Calculated properties

At the PBEsol, at 300 K with vibrations level, hexagonal Mo3P5 (P-6m2) shows a vibrationally corrected PBEsol equilibrium volume at room temperature of 15.58 Å³/atom.
At the PBEsol, at 300 K with vibrations level, CrP2 (Cmc21) shows a vibrationally corrected PBEsol equilibrium volume at room temperature of 12.55 Å³/atom.
At the PBEsol, at 300 K with vibrations level, orthorhombic LuNiB4 (Cmmm) shows a vibrationally corrected PBEsol equilibrium volume at room temperature of 9.14 Å³/atom.
At the PBEsol, at 300 K with vibrations level, tetragonal BaPd2Cd4 (P42/mnm) shows a vibrationally corrected PBEsol equilibrium volume at room temperature of 22.23 Å³/atom.
At the PBEsol, at 300 K with vibrations level, monoclinic Yb2NiAg2Zn4 (Cm) shows a vibrationally corrected PBEsol equilibrium volume at room temperature of 17.04 Å³/atom.
According to PBEsol, at 300 K with vibrations, cubic MgS2 (Pa-3) has a vibrationally corrected PBEsol equilibrium volume at room temperature of 18.86 Å³/atom.
According to PBEsol, at 300 K with vibrations, CaBe2Ge2-type PrNi2As2 has a vibrationally corrected PBEsol equilibrium volume at room temperature of 16.50 Å³/atom.
According to PBEsol, at 300 K with vibrations, PmErIn2Te4 (R-3m) has a vibrationally corrected PBEsol equilibrium volume at room temperature of 32.79 Å³/atom.
At the PBEsol, at 300 K with vibrations level, La4Sb3 (I-43d) shows a vibrationally corrected PBEsol equilibrium volume at room temperature of 31.59 Å³/atom. In the lab, it shows a volume of 32.08 Å³/atom (diffraction).
At the PBEsol, at 300 K with vibrations level, filled skutterudite EuRu4P12 shows a vibrationally corrected PBEsol equilibrium volume at room temperature of 15.26 Å³/atom.
According to PBEsol, at 300 K with vibrations, hexagonal Zr5ZnSb3 (P63/mcm) has a vibrationally corrected PBEsol equilibrium volume at room temperature of 20.53 Å³/atom.
According to PBEsol, at 300 K with vibrations, trigonal MgBe2N2 (P-3m1) has a vibrationally corrected PBEsol equilibrium volume at room temperature of 7.71 Å³/atom. Experimentally, MgBe2N2 (P-3m1) has a volume of 7.70 Å³/atom (diffraction).